- trigonal MoV3Ti2N6 [#156], external pressure of 5 GPa: DFT-PBEsol computed band-gap energy 0.00 eV
- calcite-type cadmium(II) carbonate: GW (G0W0@PBEsol) computed band-gap energy 4.58 eV
- tetragonal indium orthoniobate [#115], external pressure of 4 GPa: GW (G0W0@PBE) computed band-gap energy 3.04 eV
- LaNbO4 [Cmmm], at 1.5 GPa: WC computed band-gap energy 1.97 eV; vs measured: LaNbO4 (C2/c): optical gap 4.35 eV (from a fit that allows for excitons, at an unstated temperature, by diffuse reflectance, on a powder)
- orthorhombic In4N3As [#38], +2% biaxial (010) strain at constant perpendicular cell length: DFT-PBE computed band-gap energy 0.00 eV
- orthorhombic ordered WTaSi1.5Ge0.5 [#25]: MS2 computed band-gap energy 0.00 eV
- beta-mercury(I) molybdate [#14], +2.4% uniaxial deformation along [001], cell otherwise fixed: HSE06@PBE computed band-gap energy 2.95 eV
- orthorhombic CoMnSc [#38], -1% isotropic strain within the (100) plane: DFT-PBE (remark: doubtful) computed band-gap energy 0.00 eV
- orthorhombic MoGeO4 [#65]: DFT-PBE computed band-gap energy 0.00 eV
- HfTaNb2N4 [P2/m], at 2.5 GPa: LAK computed band-gap energy 0.00 eV
- monoclinic GaCo2LiO4 [#12], external pressure of 16 GPa: DFT (LDA) computed band-gap energy 0.00 eV
- rhombohedral AuCo [#166], with the lattice vectors of AgAu: AM05 computed band-gap energy 0.00 eV
- trigonal ordered Mg0.25Hg0.25Zn0.5S [#156], P3m1 chemical order, 10% hetero-pairs: WC computed band-gap energy 0.52 eV
- AuBiH4 [Cmmm]: LAK computed band-gap energy 0.00 eV
- tetragonal lutetium nickel borocarbide [#139], +1% biaxial (110) strain at constant perpendicular cell length: DFT-r2SCAN computed band-gap energy 0.00 eV; vs measured: unstrained LuNi2B2C (I4/mmm): band gap 0 eV (a metal, no gap)
- cubic TaBaSbO6 [#216]: DFT-PBE computed band-gap energy 2.39 eV
- HfTiO4 [P-4m2]: GW (G0W0@PBE) computed band-gap energy 3.95 eV; vs measured: HfTiO4 (orthorhombic, Pbcn): optical gap 3.42 eV (nanostructure, nanocrystalline sputtered film, allowed indirect transition, optical transmission)
- NbTe2, sheet: DFT-PBE computed band-gap energy 0.00 eV
- aluminium antimonide, -3% [111] uniaxial strain: HSE06@PBE computed band-gap energy 1.35 eV; vs measured: unstrained AlSb (F-43m): band gap 1.58 eV (indirect)
- InAl7N8 [P4/mmm]: HSE06@PBE computed band-gap energy 3.60 eV
- triclinic lead(II) oxalate [#2], +1% biaxial (001) strain at constant perpendicular cell length: vdW-DF-cx computed band-gap energy 2.73 eV
- tetragonal Ga2AgLiS4 [#121], +1.2% isotropic strain within the (001) plane: HSE06@PBE computed band-gap energy 2.50 eV
- rutile-type zirconium oxide, +1.2% isotropic strain within the (100) plane: HSE06@PBE computed band-gap energy 5.44 eV; vs measured: unstrained ZrO2 (phase not stated): band gap 5.8 eV
- GeSi2N4 [R3m], +2.4% uniaxial strain along [1-100]: DFT (LDA) computed band-gap energy 2.23 eV
- Zn2SSe [P-4m2], -1% uniaxial strain along [100]: HSE06@PBE computed band-gap energy 2.71 eV
- orthorhombic ordered Ga0.25Al0.75As [#38]: HSE06@PBE computed band-gap energy 1.89 eV; vs measured: Ga0.25Al0.75As (alloy, F-43m): band gap 2.0 eV (300 K, indirect, Schottky barrier photoresponse)
- BiSb3Te6 [Pm], -2% uniaxial strain along [010]: PBE+D3(BJ) computed band-gap energy 0.00 eV; vs measured: unstrained BiSb3Te6 (alloy, R-3m): band gap 0.17 eV (FTIR absorption edge)
- monoclinic TaAl2PO8 [#3]: DFT-r2SCAN computed band-gap energy 4.08 eV
- tetragonal Cu3MnNi4 [#139], +1.5% isotropic strain within the (001) plane: DFT-PBE computed band-gap energy 0.00 eV
- 2H-carborundum, +1% isotropic strain within the (11-20) plane: GW (G0W0@PBE) computed band-gap energy 2.99 eV; vs measured: unstrained SiC (2H, P63mc): band gap 3.2 eV
- rhombohedral SnCdSb2 [#160]: revTPSS computed band-gap energy 0.00 eV
- cubic dicopper oxide [#224], +2.4% isotropic strain within the (111) plane: optB88-vdW computed band-gap energy 0.47 eV; vs measured: unstrained Cu2O (Pn-3m): band gap 2.0 eV (0 K)